Q: What does DFT-PBEsol give for monoclinic IrNi₃Ge₂Si₂ (Pm) ((100)-plane biaxial strain: +3%)?
A: The N(E) within ~0.2 eV of EF is 0.339 states/eV per atom, the strain energy per atom is 16.44 meV/atom and the average in-plane stress (tensile positive) is 6.502 GPa.

Task: estimate the GFN1-xTB (tight binding) result for hexagonal B₂NP (P6̄m2) (remark: doubtful: it relaxed to a cell whose proportions differ from the given one's by over 8%).
Answer: GH 18.23 GPa, E_Hill 51.77 GPa, C11 402.9 GPa, C12 391.8 GPa, C13 11.99 GPa and C33 30.37 GPa

Q: What does DFT-PBE give for trigonal Al₂CS (P3m1)?
A: The atomic volume is 15.8 Å^3/atom.

Q: What does DFT-PBEsol give for orthorhombic LaPd (Cmcm)?
A: The N(E) within ~0.2 eV of EF is 0.758 states/eV per atom and the ⟨vF⟩ is 4.945 10⁵ m/s.

Q: What does DFT-PBEsol give for SnBiSbSe4 (I-4m2)?
A: The atomic volume is 27.9 Å^3/atom.

Q: What does DFT-PBE give for hexagonal WC ((0001)-plane biaxial strain: -3%)?
A: The frequency of the lowest Γ-point optical mode (negative values denote imaginary frequencies) is 589.5 cm⁻¹.

Q: What does DFT-PBEsol give for InGaAlN3 (P3m1) (+2.25% biaxial strain in the (0001) plane)?
A: The directionally averaged hole effective mass (harmonic mean) is 0.498 m0, the strain energy per atom is 12.39 meV/atom and the average in-plane stress (tensile positive) is 6.976 GPa.

Task: estimate the PET-MAD-S 1.6 (machine-learned potential) result for ScBSe3 (I-4m2) (-1.5% biaxial strain in the (001) plane).
Answer: strain energy per atom 6.314 meV/atom and average in-plane stress (tensile positive) -3.349 GPa

Q: What does DFT-PBEsol give for rhombohedral CuCrS₂ (R3m) ((0001)-plane biaxial strain: +2%)?
A: The atomic volume is 16.1 Å^3/atom.
Measurements on unstrained CuCrS2 (R3m) find a volume of 16.35 Å³/atom (300 K, diffraction).

Q: What does DFT-PBE give for In2CoSn (P3m1)?
A: The theoretical density is 7.576 g/cc, the mean NN distance is 2.812 angstrom, the unit cell dimension a is 3.340 angstrom, the c-axis lattice parameter is 9.241 angstrom and the average distance from the Co site to its 6 nearest neighbors is 2.648 angstrom.

Task: estimate the GW (G0W0@PBE) result for trigonal In₃P₂As (P3m1) (+1.5% (0001) biaxial strain, out-of-plane dimension fixed).
Answer: theoretical electronic band gap 0.70 eV

Task: estimate the DFT-r2SCAN result for a sheet of WMoS4 (+1% uniaxial strain in its plane, at right angles to a shortest lattice vector).
Answer: unit cell dimension a 3.176 angstrom, cell parameter along the b axis 5.571 angstrom, mean NN distance 2.408 angstrom, thickness excluding van der Waals radii 3.105 angstrom, shortest S–neighbor distance in the first coordination shell 2.407 angstrom and longest S–neighbour distance in the first coordination sphere 2.424 angstrom

Task: estimate the PBE+U result for orthorhombic Mn₂Cu₃ZnF₁₂ (Cmmm).
Answer: atomic volume 12.6 Å^3/atom

Q: What does DFT-PBEsol give for cubic Fe (Fm3̄m) (remark: doubtful)?
A: The bulk modulus B is 316 GPa.
Experimentally, Fe (Im-3m) has a bulk modulus of 168.3 GPa (300 K).

Q: What does r2SCAN+SOC give for orthorhombic NbMo (Cmmm)?
A: The atomic volume is 16.7 Å^3/atom.

Q: What does PBE+U give for GdCo4P12 (Im-3)?
A: The magnetization M is 0.47 μB per atom.

Q: What does PET-MAD-S 1.6 (machine-learned potential) give for monoclinic TiNbN₂ (C2/m) (+1.5% [010] uniaxial strain, lateral dimensions fixed)?
A: The strain energy per atom is 2.964 meV/atom and the σ (uniaxial, tension positive) is 6.122 GPa.

Task: estimate the DFT-PBEsol result for Cd3MgZn2O6 (P31m) (+1% uniaxial strain along [11-20], other dimensions held).
Answer: strain energy per atom 0.625 meV/atom and σ (uniaxial, tension positive) 1.401 GPa

Task: estimate the DFT-PBE result for tetragonal CuSiSb₂ (P4/mmm).
Answer: theoretical electronic band gap 0.00 eV

Q: What does DFT-PBEsol give for corundum-type In₂O₃ (R3̄c)?
A: The atomic volume is 12.8 Å^3/atom.
Measurements on it find a volume of 12.61 Å³/atom (diffraction).

Q: What does PET-OMat-S (machine-learned potential) give for trigonal CuGaSSe (P3m1) ((112̄0)-plane biaxial strain: +0.5%)?
A: The strain energy per atom is 0.277 meV/atom and the average in-plane stress (tensile positive) is 0.437 GPa.

Q: What does HSE06@PBE give for Ga4Al3As7 (Cm) (-2.4% biaxial strain in the (100) plane)?
A: The theoretical minimum direct band gap is 2.056 eV.

Q: What does DFT-PBE give for Ga2AlPAs2 (Pm)?
A: The atomic volume is 22.7 Å^3/atom.

Task: estimate the DFT-PBE result for tetragonal EuPd₂Ge₂ (P4/nmm).
Answer: atomic volume 19.6 Å^3/atom

Q: What does vdW-DF-cx give for La4Sb3 (I-43d)?
A: The N(E) within ~0.4 eV of EF is 0.886 states/eV per atom.

Task: estimate the DFT-HSE06 result for tetragonal NbZrCrN₃ (I4mm).
Answer: magnetization M 0.02 μB per atom

Task: estimate the DFT-PBEsol result for a 2D sheet of GeBiSbTe₄ (under an in-plane biaxial strain of +0.5%) (remark: doubtful).
Answer: ionization potential (IP) 5.17 eV

Task: estimate the DFT-r2SCAN result for orthorhombic PtCu (Cmmm) (pressurized to 12 GPa).
Answer: atomic volume 13.2 Å^3/atom

Task: estimate the DFT-PBEsol result for tetragonal Sr₂SnTiO₆ (P4mm).
Answer: theoretical electronic band gap 2.71 eV

Q: What does PET-OMat-S (machine-learned potential) give for IrCoGeSi (P21) (-0.75% uniaxial strain along [100])?
A: The strain energy per atom is 0.382 meV/atom and the σ (uniaxial, tension positive) is -1.221 GPa.

Q: What does DFT-PBE give for tetragonal MoSiAs (P4/nmm)?
A: The formation energy per atom is -0.26 eV atom⁻¹.

Q: What does DFT-PBE give for rhombohedral ScAgO₂ (R3m) (remark: doubtful)?
A: The directionally averaged hole effective mass (harmonic mean) is 0.935 m0.